DFT results

Within r2SCAN, Ag2LaBa in Pmn21 is found to have a width of hyperbolic range of 0.00 eV and a mean interband ε2 from 800 to 2500 nm of 37. copper(II) phosphate in P21/c was studied in HSE06, where its sizes of the largest moments within atomic spheres (Cu) equals 0.78 μB. In experiments on Cu3(PO4)2 (P-1), the ordered moment is 0.68 μB (for Cu). Within r²SCAN+rVV10, La6GeSi2Br3 in C2/m is found to have a reflectance (450 nm) of 35 %, a reflectance (550 nm) of 29 %, a reflectance (633 nm) of 29 % and a reflectance (650 nm) of 28 %. Within r²SCAN+SOC, Ba2OF2 in Ibam is found to have a valence spin splitting of 0.00 meV, a valence spin splitting coefficient α of 0.00 eV Å, a conduction spin splitting of 0.00 meV and a conduction spin splitting coefficient α of 0.00 eV Å. BiAgPd14 in P4/mmm was studied in r2SCAN, where its field gradient Vzz (Ag) equals -0.37 ×10²¹ V/m², its field gradient's asymmetry (Ag) equals 0.00, its field gradient Vzz (Bi) equals -2.96 ×10²¹ V/m², its field gradient's asymmetry (Bi) equals 0.00, its quadrupole coupling size (Bi) equals 30.2 MHz and its highest NQR line (Bi) equals 5.03 MHz. BiSn2Ga2 in P4/mbm was studied in r²SCAN+rVV10, where its calculated band gap equals 0.00 eV. Cu2NiTi in F-43m was studied in r2SCAN, where its electrons per atom (filled shells, Ti 3d) equals 3.0, its band centre from the Fermi level (filled shells, Ti 3d) equals -2.31 eV, its electrons per atom (filled shells, Ni 3d) equals 8.9, its band centre from the Fermi level (filled shells, Ni 3d) equals -2.01 eV, its electrons per atom (filled shells, Cu 3d) equals 9.7 and its band centre from the Fermi level (filled shells, Cu 3d) equals -3.35 eV. C10H14MnO12 in C2/c was studied in r²SCAN+U+rVV10 shifted to the HSE06 gap, where its refractive index at 589 nm (nearly perpendicular to the bc plane) equals 1.50, its refractive index at 589 nm (along b) equals 1.90 and its refractive index at 589 nm (at 10° from c) equals 1.92. CoGeOS in P21/m was studied in r²SCAN+rVV10, where its hole mass (along b) equals 0.48 m_e and its hole mass (along a) equals 0.71 m_e. Ti2CrNiRh2Al2 in P-4m2 was studied in r2SCAN, where its states at the Fermi level equals 0.50 per eV per atom. Within r2SCAN, PdBa5N in C2/c is found to have a states at the Fermi level of 0.58 per eV per atom. GaY3Si in Cmmm was studied in r2SCAN, where its permittivity at 633 nm (ε1) equals -4.3 and its permittivity at 633 nm (ε2) equals 15. Within r2SCAN, LaMg2Sn2 in I4/mmm is found to have a quadrupole coupling size (Mg) of 0.518 MHz, a highest NQR line (Mg) of 0.155 MHz, a field gradient Vzz (Sn) of 15.9 ×10²¹ V/m² and a field gradient's asymmetry (Sn) of 0.00. ScCoAs in Pnma was studied in r2SCAN, where its formation energy equals -0.93 eV/atom. Within r²SCAN+U+rVV10, iron(II) hydrazinium sulfate in P-1 is found to have a density of 2.44 g/cm³. Within r2SCAN, Sn2ZnSr8 in C2/m is found to have a volume of 40.3 Å³/atom.